Ti6Si2BC (C2/m), +2% biaxial strain in the (001) plane, other dimensions held by r²SCAN => DOS near EF (about ±0.2 eV) 0.635 states/eV per atom, strain energy Es 11.61 meV/atom, ⟨σ∥⟩ (tension positive) 6.545 GPa
Ge4 Se1 Te3 (Pm) by GGA-PBEsol => calculated band gap Eg 0.26 eV
Cu2 Se2 Si1 Te2 Zn1 (Fmm2), under 8 GPa pressure by PET-OMAD-S (machine-learned potential) => V/N 21.2 Å³ per atom
Pd3NiZn2 (P4/mmm) by MS0 => calculated band gap Eg 0.00 eV
C1 Cs1 N1 S1 (Pbcm) by GGA-PBEsol => calculated band gap Eg 4.00 eV
W2MoSe6 (P-6m2), +1.5% biaxial strain in the (0001) plane, other dimensions held by evGW0@r2SCAN => calculated direct gap Eg,dir 1.901 eV
LiZrPdAl (P-43m) by mBEEF => V/N 15.8 Å³ per atom
Bi1 Ca5 O2 P1 (Cm) by GGA-PBEsol => photon energy at which the absorption coefficient reaches 10 μm⁻¹ 1.984 eV, spectral reflectance at 589 nm 37.10 %, n at 589 nm 3.911, k at 589 nm 0.869, n at 193 nm 1.313, k at 193 nm 1.585
Ta3SBr7 (Cm), +3% uniaxial strain along [010] by HSE06+D3(BJ) => calculated band gap Eg 1.58 eV
C30H12O4 (P-1), at 6 GPa by HSE06+D3(BJ) => calculated band gap Eg 1.53 eV [measured: C30H12O4 (P-1): optical gap 2.2 eV (film, UV-vis absorption onset)]
In1 Ni2 (Cmcm), ε_[100] = -1.5%, uniaxial by PET-MAD-S 1.6 (machine-learned potential) => strain energy Es 0.474 meV/atom, uniaxial stress (tension positive) -0.663 GPa
tantalum phosphide (TaP) (P-6m2) by GGA-PBEsol => V/N 15.5 Å³ per atom
Ge1 O6 Sn2 Zn3 (P4mm), under 1 GPa pressure by rev-vdW-DF2 => conduction-band effective mass 0.72 m_0
In1 O3 Sn1 (P-31m) by vdW-DF3-opt1 => V/N 17.1 Å³ per atom
Cr2 Nb1 Ta1 V2 (Imm2) by r²SCAN => DOS near EF (about ±0.2 eV) 0.452 states/eV per atom
Ir1 Si2 (Fm-3m) by LAK => V/N 15.3 Å³ per atom